{"formula": "BaPbZr2O6", "sg": "Amm2", "case": "(001) in-plane biaxial strain of +2.4%", "xc": "HSE06@PBE", "theoretical band gap [eV]": 4.72}
{"formula": "AgCuPdSn", "sg": "Pmm2", "xc": "GGA-PBE", "theoretical band gap [eV]": 0.00}
{"formula": "SiGe", "sg": "Pmma", "case": "(100) in-plane biaxial strain of -3%", "xc": "rSCAN", "theoretical band gap [eV]": 0.15, "experimental value": "Si0.5Ge0.5 (alloy, amorphous): optical gap 1.45 eV (film, hydrogenated a-Si,Ge:H, about 50 at.% Ge, glow discharge, Tauc plot)"}
{"formula": "Zr3TiN2", "sg": "Imma", "case": "Ima2 site ordering", "xc": "PW91", "theoretical band gap [eV]": 0.00}
{"formula": "MnNiAgCd", "sg": "P4mm", "xc": "GGA-PBE", "theoretical band gap [eV]": 0.00}
{"formula": "CdHgS2", "sg": "R3m", "case": "(0001) in-plane biaxial strain of -1.2%", "xc": "revPBE", "theoretical band gap [eV]": 0.29}
{"formula": "AlB5N6", "sg": "P-6m2", "case": "at 0.5 GPa", "xc": "HSE06@PBE", "theoretical band gap [eV]": 5.14}
{"formula": "SnO", "sg": "Pmn21", "case": "+1% uniaxial strain along [001]", "xc": "revPBE+D3(BJ)", "remark": "doubtful: it relaxed to a cell whose proportions differ from the given one's by over 8%", "theoretical band gap [eV]": 1.19, "experimental value": "unstrained SnO (P4/nmm): band gap 0.7 eV (indirect, approximate)"}
{"formula": "Nb2V2CN3", "sg": "Imm2", "case": "+3% [001] uniaxial strain, lateral dimensions fixed", "xc": "GGA-PBEsol", "theoretical band gap [eV]": 0.00}
{"formula": "WMo3S6Se2", "sg": "Cm", "case": "at 4 GPa", "xc": "PBE0@PBE", "theoretical band gap [eV]": 1.71}
{"formula": "In3GaAs4", "sg": "P-43m", "xc": "HSEsol", "theoretical band gap [eV]": 0.16, "experimental value": "In3GaAs4 (alloy, F-43m): band gap 0.57 eV (13 K, photoluminescence)"}
{"formula": "HfMoN2", "sg": "P-3m1", "case": "(10-10) in-plane biaxial strain of -3%", "xc": "GGA-PBEsol", "theoretical band gap [eV]": 0.00}